Calculated properties

At the MACE-MPA-0+D3(BJ) (machine-learned potential) level, trigonal TiSn₄S₇Se₃ (P3m1) shows a shear modulus (Hill average) of 22.70 GPa, a Young's modulus (Hill average) of 56.67 GPa, an elastic constant C11 of 125.5 GPa, an elastic constant C12 of 42.69 GPa, an elastic constant C13 of 9.96 GPa and an elastic constant C33 of 36.12 GPa.
At the r²SCAN level, aluminum at the zinc position (Al_Zn) (site 2 of 2) in triclinic Cd₂ZnTe₃ (P1) (1 in 4) shows a lattice constant a of 4.566 Å, a lattice constant b of 7.906 Å, a lattice constant c of 12.00 Å, a mean distance from the doped site to its 4 nearest neighbours of 2.709 Å and a change in volume per atom of 1.540 %.
At the LDA level, the (110) surface of orthorhombic YTaIr₂Sb₂ (Pmn2₁) (12.0 Å film) shows an electron affinity of 3.63 eV.
According to vdW-DF3-opt1, the (001) surface of orthorhombic Bi₂O₂S (Pnnm) (5.7 Å film) has an electron affinity of 4.94 eV.
At the HSE level, rhombohedral SnGe₃Si₁₀ (R3m) shows a density of states within about 0.4 eV of the Fermi level of 0.047 states/eV per atom.
According to r²SCAN, the (010) surface of orthorhombic W₂MoVO₈ (Cmm2) (10.2 Å film) has a density of states within about 0.2 eV of the Fermi level of 0.246 states/eV per atom, a spin polarisation near the Fermi level of -0.57 % and a largest spin moment on one atom of 1.496 μB.
At the r²SCAN+SOC level, the (11-20) surface of SrCaNF (R3m) (10.8 Å film) shows a surface energy of 1.10 J/m².
According to HISS, the (112̄0) surface of rhombohedral GaAlBi₂ (R3m) (6.7 Å film) (remark: doubtful) has a calculated smallest direct gap of 0.732 eV.
According to OFR2, Mn substituting for Nb in NbAu2 (P6/mmm) (1 in 9) (remark: doubtful: it includes the strain energy of another functional's geometry) has a substitution energy of 0.85 eV.
At the r²SCAN level, tetragonal BaPtGe₃ (I4mm) shows a lattice constant a of 4.597 Å, a lattice constant c of 10.25 Å, a density of 8.438 g/cm³, a mean distance to the nearest neighbour of 2.717 Å and a shortest distance between two atoms of 2.539 Å. Measurements on it find a = 4.564, c = 10.234 Å (293 K, Guinier powder XRD).
At the optB88-vdW level, a neutral vacant iridium site (Va_Ir) in tetragonal IrAl₅ (I4/mcm) (48-atom cell, Al-rich) (remark: doubtful: it includes the strain energy of another functional's geometry) shows a defect formation energy of 0.86 eV.
According to rVV10, Cr substituting for Mn in MnTe2 (Cmcm) (1 in 8) has a lattice constant a of 3.878 Å, a lattice constant b of 6.546 Å, a lattice constant c of 12.55 Å, a mean distance from the doped site to its 6 nearest neighbours of 2.734 Å and a change in volume per atom of -0.280 %.
According to r²SCAN, a neutral Sn vacancy in CrRh2Sn (I4/mmm) (32-atom cell) (remark: doubtful: the average over energy may be far from the value at the Fermi level itself, and can even change the other way) has a density of states within about 0.4 eV of the Fermi level of 0.637 states/eV per atom.
At the vdW-DF-cx level, a film with its surfaces parallel to the (100) planes of MgRh₂Zn₂ (about 14 Å thick (on the ordered crystal's own axes), with In for the outermost Zn) shows a density of states within about 0.2 eV of the Fermi level of 0.393 states/eV per atom.
According to r²SCAN+D3(BJ), a freestanding sheet of monoclinic TaPtSe₂Te₂ (Pm) (1 layer) has a mean distance to the nearest neighbour of 2.588 Å, a height between the outermost atoms of 3.655 Å, a lattice constant a of 3.670 Å and a lattice constant b of 6.211 Å.
According to PET-OMat-S (machine-learned potential), orthorhombic Ti₉Fe₂Au₁₆ (Imm2) (middle pair) has an interaction energy of the pair (negative for attraction) of 0.130 eV.
According to HSE, the (101̄1) surface of rhombohedral Pt₆Ga₈Ge (R3̄) (11.8 Å film) has a density of states within about 0.2 eV of the Fermi level of 0.247 states/eV per atom.
According to r²SCAN, a neutral vacant hydrogen site (Va_H) in trigonal Cs₃H₂F (P3̄m1) (24-atom cell, from the pure elements) has a defect formation energy of 0.93 eV.
At the PET-OMat-S (machine-learned potential) level, monoclinic Pt₅PdCo₅Ni (Cm) shows a shear modulus (Hill average) of 95.25 GPa, a Young's modulus (Hill average) of 238.5 GPa, a highest zone-centre vibration of the computed cell of 234.4 cm⁻¹, a Poisson's ratio (Hill average) of 0.252, a longitudinal speed of sound in a polycrystal of 4.400 km/s and a transverse speed of sound in a polycrystal of 2.533 km/s.
According to LDA, neutral interstitial vanadium in trigonal VSiC₂ (P3m1) (48-atom cell) has a density of states within about 0.4 eV of the Fermi level of 0.467 states/eV per atom.
According to r²SCAN+rVV10, a neutral Sn vacancy (4-fold site) in Ba2Mg4Sn3Ge (P-4m2) (30-atom cell) has a density of states within about 0.4 eV of the Fermi level of 0.261 states/eV per atom.
According to GGA-PBEsol, PbSbO2I (Cmcm) has a shear modulus (Hill average) of 25.09 GPa, a Young's modulus (Hill average) of 64.09 GPa, a Poisson's ratio (Hill average) of 0.277, a longitudinal speed of sound in a polycrystal of 3.272 km/s and a transverse speed of sound in a polycrystal of 1.817 km/s.
According to MS2, hexagonal Sc₃Zn₄Si₂ (P6̄2m) (remark: doubtful: it includes the strain energy of another functional's geometry) has an energy of formation of -0.55 eV per atom.
At the HSE level, tetragonal In₄AlSb₅ (I4̄m2) shows a calculated widest gap near the Fermi level of 0.661 eV and a calculated gap between filled and empty levels of 0.661 eV.